Calculated properties

Formula  Symmetry  Case  Functional  Remark  Result  experimental value
Si4C3Ge  Pmn21  (010) face, 11.5 Å thick film  DFT (LDA)  -  density of states N(E) averaged over approximately E_F ± 0.2 eV 0.239 states/eV per atom  -
TaPd2Zn  -  (110) film, around 8 Å in thickness  DFT-PBEsol  -  density of states N(E) averaged over approximately E_F ± 0.2 eV 0.685 states/eV per atom  -
ScCuGa2  Cmcm  (010) face, 9.6 Å thick film  DFT-HSE06  -  density of states N(E) averaged over approximately E_F ± 0.2 eV 0.395 states/eV per atom  -
Ba2CoN2  -  (001) film, thickness ≈ 13 Å, indices referred to the ordered cell, P substituted for the outermost N  DFT-r2SCAN  -  density of states N(E) averaged over approximately E_F ± 0.2 eV 0.157 states/eV per atom; spin polarization ratio near the Fermi energy 30.10 %; largest on-site spin moment 2.234 Bohr magnetons  -
TiRu2Ni3Al4  -  (110) film, about 8 Å thick  HSE12s  -  density of states N(E) averaged over approximately E_F ± 0.2 eV 0.318 states/eV per atom  -
Sr2NiCu  R3m  (11-20) face, 4.2 Å thick film  DFT-HSE06  -  density of states N(E) averaged over approximately E_F ± 0.2 eV 0.627 states/eV per atom  -
ZrTa5Ru6  P2/m  (001) surface, 20.4 Å film  HISS  -  density of states N(E) averaged over approximately E_F ± 0.2 eV 0.448 states/eV per atom  -
ScTa2Ga4  -  (101) film, around 13 Å in thickness, indices relative to the ordered structure's axes  DFT-r2SCAN  -  density of states N(E) averaged over approximately E_F ± 0.2 eV 0.512 states/eV per atom  -
Ba2PtAl2  R-3m  (11-20) surface, 8.6 Å film  DFT-HSE06  -  density of states N(E) averaged over approximately E_F ± 0.2 eV 0.667 states/eV per atom  -
Ti2CoGa  P4/mmm  (110) face, 5.9 Å thick film  DFT-HSE06  -  density of states N(E) averaged over approximately E_F ± 0.2 eV 0.548 states/eV per atom  -
MoPAs  Cmc21  (010) surface, 22.9 Å film  DFT-r2SCAN  -  density of states N(E) averaged over approximately E_F ± 0.2 eV 0.235 states/eV per atom  -
CaY3  P-6m2  (11-20) face, 5.4 Å thick film  HISS  -  density of states N(E) averaged over approximately E_F ± 0.2 eV 1.244 states/eV per atom  -
AuAsTe  P-1  -  MS-PBEl  -  density of states N(E) averaged over approximately E_F ± 0.2 eV 0.318 states/eV per atom  -
PtPd8Sn2  Immm  (001) face, 11.8 Å thick film  DFT (LDA)  -  density of states N(E) averaged over approximately E_F ± 0.2 eV 0.606 states/eV per atom  -
In4GaTe3Se2  R-3m  (11-20) face, 8.4 Å thick film  DFT-HSE06  -  density of states N(E) averaged over approximately E_F ± 0.2 eV 0.214 states/eV per atom  -
SrMnSb2  P4/nmm  -  SCAN+rVV10  not the ground state  density of states N(E) averaged over approximately E_F ± 0.2 eV 0.579 states/eV per atom; spin polarization ratio near the Fermi energy -18.06 %; largest on-site spin moment 3.897 Bohr magnetons  SrMnSb2 (orthorhombic Pnma): ordered moment 3.8 μB (for Mn, neutron diffraction)